Computed values

formula, space group, case, theory, remark, result, experimental value
rock salt PbSe, No. 225, -, DFT-r2SCAN, without LO-TO splitting, top optical phonon 32 cm⁻¹, zone-centre TO phonon 5.4 meV (far-infrared reflection)
Eu2SnP2, No. 72, -, PBE+U, -, largest spin moment on one atom 6.720 μB, -
AlN, -, +0.8% uniaxial strain along [0001], PBEsol+D3, -, volume 10.5 Å³ per atom, unstrained AlN (P63mc): volume 10.43 Å³/atom (diffraction)
IrIn2, Fddd, -1.6% biaxial strain in the (010) plane, DFT-PBE, -, "density of states within about 0.4 eV of the Fermi level 0.529 states/eV per atom; energy relative to the unstrained cell 6.483 meV/atom; mean in-plane stress, positive in tension -3.175 GPa", -
La2FeAlO6, No. 148, +1.5% biaxial strain in the (0001) plane, DFT-PBE, not the ground state, strain normal to the (0001) plane -0.914 %, -
Mg2SbBr, No. 166, -, DFT-PBE, -, volume 27.2 Å³ per atom, -
AlB2N3, No. 42, at 1 GPa, DFT (LDA), -, volume 9.4 Å³ per atom, -
beta-FeP4, C2/c, -4.5% biaxial strain in the (001) plane, DFT-PBEsol, -, mean electron mass 0.58 electron masses, -
VGeAl, No. 43, -, DFT-PBEsol, -, density 5.858 g/cm³; mean distance to the nearest neighbour 2.553 Å; lattice constant a 4.832 Å; lattice constant b 8.619 Å; lattice constant c 8.198 Å; mean distance from the Al site to its 10 nearest neighbours 2.685 Å, -
CdNiO2, No. 166, -1.2% biaxial strain in the (0001) plane, PBE+U, -, "largest spin moment on one atom 1.722 μB; energy relative to the unstrained cell 2.426 meV/atom; mean in-plane stress, positive in tension -3.035 GPa", -
HfNbCrN3, No. 156, -, SevenNet-l3i5 (machine-learned potential), -, shear modulus (Hill average) 51.98 GPa; Young's modulus (Hill average) 143.3 GPa; elastic constant C11 261.6 GPa; elastic constant C12 181.8 GPa; elastic constant C13 166.3 GPa; elastic constant C33 227.5 GPa, -
SnSiO4, No. 65, +4.5% shear strain between [001] and [010], DFT (LDA), -, lowest optical phonon at the zone centre (negative if imaginary) 134.9 cm⁻¹; mean electronic relative permittivity 4.040; long-wavelength refractive index (mean over directions) 2.010, -
AlGa2P3, No. 119, "+3% biaxial strain in the (001) plane, other dimensions held", mBJ, -, computed smallest direct gap 2.402 eV, -
CaPbHf2O6, No. 123, -, DFT-PBE, -, elastic constant C33 326.0 GPa; elastic constant C44 57.20 GPa; Poisson's ratio (Hill average) 0.283; longitudinal speed of sound in a polycrystal 5.737 km/s; transverse speed of sound in a polycrystal 3.154 km/s; elastic Debye temperature 432.4 K, -
Ge3Si7, No. 44, +1.6% biaxial strain in the (001) plane, GFN1-xTB (tight binding), doubtful: the gap is so narrow that the bands may be inverted, mean electron mass 0.25 electron masses, -
PbI4, No. 215, -, r2SCAN+D3(BJ), -, lowest optical phonon at the zone centre (negative if imaginary) 38.79 cm⁻¹, -
1T-SnSe2, -, +2% biaxial strain in the (0001) plane, DFT (LDA), without LO-TO splitting, top optical phonon 233 cm⁻¹, -
HfFeCoNi, No. 99, -, DFT-PBEsol, -, density of states within about 0.2 eV of the Fermi level 0.960 states/eV per atom; mean Fermi velocity 2.229 10⁵ m/s; spin polarisation near the Fermi level -65.27 %; largest spin moment on one atom 2.557 μB; Drude plasma energy (mean over directions) 3.998 eV; Drude plasma energy (in the basal plane) 4.133 eV, -
WTaGe2Si2, No. 99, -, MACE-MPA-0 (machine-learned potential), -, volume 14.9 Å³ per atom, -
HfZrTi2N4, No. 47, "+2.4% biaxial strain in the (100) plane, other dimensions held", DFT-PBEsol, -, computed band gap 0.00 eV, -
Sr2CuCoO6, P4/mmm, -1% uniaxial strain along [100], DFT-PBEsol, -, lattice constant c 7.630 Å; density 5.947 g/cm³; mean distance to the nearest neighbour 2.027 Å; shortest distance from Cu to its first shell of neighbours 1.887 Å; longest distance from Cu to its first shell of neighbours 1.984 Å; mean transverse strain 0.304 %, -
NaLaZr2O6, Fm-3m, -, HSE06@PBE, -, computed smallest direct gap 4.751 eV, -
HgTe, No. 154, -, PBE+D3(BJ)-ATM+SOC, -, lowest optical phonon at the zone centre (negative if imaginary) 24.15 cm⁻¹, -
Bi3SbTe6, No. 6, +3% biaxial strain in the (001) plane, HSEsol, doubtful: it includes the strain energy of another functional's geometry, energy relative to the unstrained cell 14.15 meV/atom, -